First-principles data

formula; symmetry; case; method; result; expt.
tungsten diphosphide (WP2); Cmc2_1; [010]–[100] shear strain: +6.75%; r2SCAN-L; DOS near E_F (about ±0.2 eV) 0.179 states/eV per atom; -
Ag3Pt; Pm-3m; -; mBEEF; "DOS near E_F (about ±0.2 eV) 0.310 states/eV per atom; mean Fermi speed 9.172 10⁵ m/s"; -
AgSbSe; Pmn2_1; -; HSE06; DOS near E_F (about ±0.2 eV) 0.282 states/eV per atom; -
AlB2-type ZrB2; P6/mmm; +1.5% shear strain between [0001] and [1-100]; optB86b-vdW; "DOS near E_F (about ±0.2 eV) 0.110 states/eV per atom; energy difference ΔE with respect to the unstrained lattice 1.811 meV per atom; stress in shear 3.800 GPa"; -
ZrZn7; Fm-3m; -; HSEsol; DOS near E_F (about ±0.2 eV) 0.402 states/eV per atom; -
Al2Ga2N3P; P3m1; uniaxially strained by +1.6% along [1-100]; PBEsol; "DOS near E_F (about ±0.2 eV) 0.067 states/eV per atom; energy difference ΔE with respect to the unstrained lattice 1.875 meV per atom; uniaxial stress σ (positive in tension) 3.195 GPa"; -
Cd2NiRh; P4/mmm; -; WC; "DOS near E_F (about ±0.2 eV) 0.382 states/eV per atom; mean Fermi speed 4.882 10⁵ m/s"; -
TaRu4Al3; Pmmm; -; r²SCAN; DOS near E_F (about ±0.2 eV) 0.517 states/eV per atom; -
NiAs-type titanium(II) selenide; -; -1% biaxial strain parallel to (11-20); rVV10; "DOS near E_F (about ±0.2 eV) 0.709 states/eV per atom; mean Fermi speed 2.217 10⁵ m/s; energy difference ΔE with respect to the unstrained lattice 2.138 meV per atom; mean biaxial stress (tension positive) -1.907 GPa"; -
Bi2KRbZn2; P-3m1; at the lattice parameters of RbKZn2Sb2; PBEsol; DOS near E_F (about ±0.2 eV) 0.041 states/eV per atom; -
C5Ta2W3; P-6m2; -; LDA; DOS near E_F (about ±0.2 eV) 0.423 states/eV per atom; -
Al3Mo4Ti; I4/mmm; -; r²SCAN; DOS near E_F (about ±0.2 eV) 0.555 states/eV per atom; -
AgAu2Zn; P4/mmm; external pressure of 12 GPa; WC; "DOS near E_F (about ±0.2 eV) 0.258 states/eV per atom; mean Fermi speed 12.14 10⁵ m/s"; -
MoP2V; P-3m1; -; LAK; "DOS near E_F (about ±0.2 eV) 0.424 states/eV per atom; mean Fermi speed 4.005 10⁵ m/s"; -
InRuSc2; P4/mmm; -; r²SCAN; DOS near E_F (about ±0.2 eV) 0.313 states/eV per atom; -
Al2In3Ti3; P-62m; -; PBEsol; "DOS near E_F (about ±0.2 eV) 0.863 states/eV per atom; arithmetic mean of the Voigt and Reuss shear moduli 67.74 GPa; polycrystalline Young's modulus (Hill) 165.9 GPa; second-order elastic constant C11 167.4 GPa; second-order elastic constant C12 59.76 GPa; second-order elastic constant C13 67.22 GPa"; -
NbS3TeV; P3m1; -; rVV10; "DOS near E_F (about ±0.2 eV) 0.600 states/eV per atom; electron spin polarization in an energy window around E_F 9.44 %; arithmetic mean of the Voigt and Reuss shear moduli 21.76 GPa; polycrystalline Young's modulus (Hill) 56.92 GPa; second-order elastic constant C11 146.2 GPa; second-order elastic constant C12 49.54 GPa"; -
NiPt; P4/mmm; at the lattice parameters of RuPt; r²SCAN; "DOS near E_F (about ±0.2 eV) 1.169 states/eV per atom; mean Fermi speed 3.684 10⁵ m/s; electron spin polarization in an energy window around E_F -68.08 %; highest spin moment of any atom 1.036 Bohr magnetons"; unstrained Ni0.5Pt0.5 (alloy, Fm-3m): ordered moment 0.28 μB (for Ni, magnetic diffuse neutron scattering)
Mo4C3; Cmmm; -; vdW-DF2; DOS near E_F (about ±0.2 eV) 0.435 states/eV per atom; -
LiO8; Cm; at 1.5 GPa; r²SCAN; DOS near E_F (about ±0.2 eV) 0.268 states/eV per atom; -
AuLiSrZr; F-43m; -; SCAN+rVV10; "DOS near E_F (about ±0.2 eV) 0.760 states/eV per atom; mean Fermi speed 2.586 10⁵ m/s"; -
Ru3ScTa2; P4/mmm; at the lattice parameters of LaTa2Ru3; HSE06; DOS near E_F (about ±0.2 eV) 0.531 states/eV per atom; -
CdS2SeZn2; P3m1; -; PBEsol; DOS near E_F (about ±0.2 eV) 0.185 states/eV per atom; -
GePdTi; P-62m; -; r²SCAN; DOS near E_F (about ±0.2 eV) 0.484 states/eV per atom; -